mBEEF gives the neutral v_Al defect in AlB4N5 [No. 44] (50-site supercell, all Δμ = 0 relative to the elemental phases) (remark: doubtful: it includes the strain energy of another functional's geometry) a ΔEf of 6.0 eV.
PBEsol predicts that a SnAuYCa(110) slab [No. 216] (5.2 Å thick) has a computed energy band gap of 0.3 eV.
HSE06 gives In substituting for Hg in CdHgZnS3 [P21] (1 in 6) a computed widest band gap in the vicinity of the Fermi level of 1.748 eV and a computed energy gap between occupied and unoccupied states of 0.000 eV.
r²SCAN predicts that Na2KCs3As2 [No. 12] has a conduction-band effective mass of 0.16 mₑ.
r²SCAN gives an YLaGeSe(11-20) slab [No. 160] (8.4 Å thick) an average distance from each atom to its closest neighbor of 2.848 Å, a film thickness measured between the outermost atomic centers of 6.499 Å and a separation of the closest pair of atoms of 2.762 Å.
PBEsol predicts that PtIrFeV [No. 47] (remark: doubtful) has a mean density of states in a window of roughly ±0.4 eV centred on EF of 0.796 states/eV per atom, a spin polarization near the Fermi level of -34.84 % and a maximum atom-resolved spin moment of 2.317 μB.
PET-OMat-S (machine-learned potential) predicts that the (100) surface of Cs2MnF2Cl4 [I4/mmm] (6.9 Å film) has a surface energy per unit area of 0.1 J m⁻².
PBEsol predicts that the neutral v_O defect (4-fold site) in TiScSr2O6 [No. 12] (30-site supercell, all Δμ = 0 relative to the elemental phases) (remark: doubtful) has a ΔEf of -0.4 eV.
PBEsol gives InPdCa2 [No. 123] a mean density of states in a window of roughly ±0.4 eV centred on EF of 0.528 states/eV per atom.
SevenNet-0+D3(BJ) (machine-learned potential) predicts that Zn3Sr2Ba2F14 [No. 143] has an enthalpy of formation of -3.2 eV/atom.
r²SCAN+rVV10 predicts that Sn substituting for V in Sr3V2O8 [R-3m] (12.5% Sn) has a computed widest band gap in the vicinity of the Fermi level of 3.851 eV. Experiment gives undoped Sr3V2O8 (R-3m) a band gap of 3.75 eV (powder, UV-vis diffuse reflectance).
HISS+SOC gives the (110) surface of KTlSe3 [Cmc21] (6.0 Å film) an EA of 2.5 eV.
GAM gives SnTiS4 [No. 30] a mean density of states in a window of roughly ±0.4 eV centred on EF of 0.194 states/eV per atom.
PBEsol predicts that TaAgN2 [No. 122] has a static k value of 14.
HSE06 predicts that the Ba_K defect (site 2 of 2) in SnSrK2Cl6 [No. 146] (site fraction 1/6) has a computed widest band gap in the vicinity of the Fermi level of 2.392 eV, a computed energy gap between occupied and unoccupied states of 1.998 eV, a net spin magnetic moment per cell of 1 μB and a maximum atom-resolved spin moment of 0.378 μB.
HSE06 predicts that a (001) film of AuBi (about 12 Å thick, with Pd for the outermost Au) has a workfunction of 4.4 eV.
BEEF-vdW predicts that a Sn4AgAuNi2(010) slab [No. 12] (10.2 Å thick) has a workfunction of 4.6 eV.
r²SCAN predicts that the neutral v_Sb defect in Sn3Sc10Sb3 [No. 189] (32-atom simulation cell) has an average outward movement of the atoms coordinating the defect site of -0.011 Å and a greatest distance moved by any host atom of 0.099 Å.
LDA predicts that an ordered Sc0.75In0.25N(100) slab [No. 59] (8.0 Å thick) (remark: doubtful: it includes the strain energy of another functional's geometry) has a surface energy per unit area of 2.9 J m⁻².
PBEsol gives the Ti_Sc defect (site 3 of 4) in ordered Sc0.625In0.375N [No. 10] (site fraction 1/10) (remark: doubtful) a net spin magnetic moment per cell of 0.179 μB and a maximum atom-resolved spin moment of 0.094 μB.
r²SCAN gives ordered Ta1.5Nb0.5Ga [No. 38] an avg. distance from Ta to its 10 NNs of 2.843 Å.
LAK gives a NaRbSe(100) slab [No. 129] (12.0 Å thick) an EA of 1.9 eV.
LDA predicts that the Bi_Te defect (site 2 of 2) in SnPb4Se2Te3 [No. 12] (site fraction 1/9) has a computed energy gap between occupied and unoccupied states of 0.000 eV.
PBEsol predicts that a MgRb2HF3(100) slab [No. 71] (6.1 Å thick) has an E_vac − E_VBM of 4.6 eV.